Calculated properties

Be2PN3 [Cmc21], uniaxial [001] strain of -0.75% / r²SCAN / unit-cell edge length a: 8.435 Å / lattice parameter b: 4.877 Å / unit-cell edge length c: 4.530 Å / crystallographic density Dx: 3.244 g/cm³ / mean nearest-neighbor separation: 1.659 Å / minimum first-shell distance around N: 1.606 Å; vs observed: Be2PN3 (Cmc21): a = 8.461, b = 4.878, c = 4.569 Å (powder X-ray diffraction, on the paper's own axes)
Sc2LaBaO6 [Fm-3m] / SevenNet-l3i5 (machine-learned potential) / longitudinal wave speed cL in a polycrystal: 6.429 km/s / transverse elastic wave velocity in the polycrystal: 3.312 km/s / Debye temperature from elastic wave velocities: 455.7 K
Li2H4O2BrI [Pmm2], uniaxial [001] strain of +0.5% / GW (G0W0@r²SCAN) / theoretical electronic band gap: 6.49 eV
WSnCaO6 [P312] / HSE06 / theoretical electronic band gap: 4.12 eV
AuSr2 [Fm-3m] / r²SCAN / near-Fermi-level density of states (DOS, window half-width ≈ 0.2 eV): 1.063 states/eV per atom / ⟨vF⟩: 3.634 10⁵ m/s / G_Hill: 5.11 GPa / E_VRH: 14.42 GPa / elastic constant C11: 54.21 GPa / elastic constant C12: 12.93 GPa
Ti4C2PSe [P-6m2] / MACE-MPA-0 (machine-learned potential) / lowest zone-centre optic mode frequency (negative when imaginary): 130.8 1/cm
Mg3Zn2Se5 [I-4m2], +3% uniaxial strain along [110] / r²SCAN (remark: without LO-TO splitting) / highest-frequency Γ mode without LO–TO splitting: 339 1/cm
Mg3BeN2O [P4/mmm] / LDA (remark: doubtful: it includes the strain energy of another functional's geometry) / ΔHf: -1.56 eV per atom
Al3Nb [P4/mmm] / PET-OMat-S (machine-learned potential) / V/N: 16.9 Å³ per atom
InCu2Rh [P4/mmm] / LDA / theoretical electronic band gap: 0.00 eV
HfCo3Zn2 [P4/mmm] / GGA-PBEsol / total magnetic moment per atom: 0.01 μB/atom
AgTeF6 [Fm-3m] / HSEsol / near-Fermi-level density of states (DOS, window half-width ≈ 0.2 eV): 0.160 states/eV per atom
HgP2 [C2/m] / HSE06 / theoretical electronic band gap: 0.00 eV
Tl2HgCl2 [I4/mmm] / r²SCAN / unit-cell edge length a: 5.235 Å / unit-cell edge length c: 13.24 Å / crystallographic density Dx: 6.225 g/cm³ / mean nearest-neighbor separation: 3.226 Å
Sr4HfPbO8 [P2/m], +4.5% shear strain between [001] and [010] / r²SCAN / lowest zone-centre optic mode frequency (negative when imaginary): 28.92 1/cm / one-third of the trace of the high-frequency dielectric tensor: 3.963 / long-wavelength refractive index n∞ averaged over polarisation directions: 1.991
La3YAl8 [P3m1] / PET-OMat-S (machine-learned potential) / V/N: 22.1 Å³ per atom